DFT results

KAg$_2$Ca$_3$O$_6$ in No. 8 by the learned potential PET-MAD, at its own relaxed structure and not DFT's -> V$_0$ (MLIP-relaxed structure) 14.15 Å^3/atom, MLIP formation energy (MLIP-relaxed structures) -1.865 eV atom⁻¹, energy relative to competing phases from a machine-learning potential at its own optimized geometries 53 meV atom⁻¹
6R-tantalum disulphide in No. 160, spin-restricted by r²SCAN+rVV10 -> volume per atom 19 Å^3/atom; vs experiment: TaS2 (Fmm2): volume = 35.06 Å³/atom (diffraction)
Th$_2$COF$_2$ in No. 115 by HSE -> volume per atom 16 Å^3/atom
KGaAsH in P3m1 by r²SCAN -> heat of formation -0.5 eV atom⁻¹
YbGa$_2$ in No. 194 by GGA-PBEsol -> resistivity of a square wire of width 8 nm at room temperature 36.0 μΩ·cm
La2ThO4Se in P4/mmm by r²SCAN -> crystal density 7.39 g cm⁻³, formation energy with respect to competing phases 5 meV atom⁻¹, cohesive energy 7.15 eV atom⁻¹
Zr$_2$HS$_3$Br$_3$ in No. 8 by r²SCAN+rVV10 -> heat of formation -1.4 eV atom⁻¹
RbRh$_2$H$_7$ in No. 65 by r²SCAN+rVV10, for the best-conducting or the mean polarisation -> E$_{pl}$ of the lowest plasmon mode (best-conducting or average polarization) 2.66 eV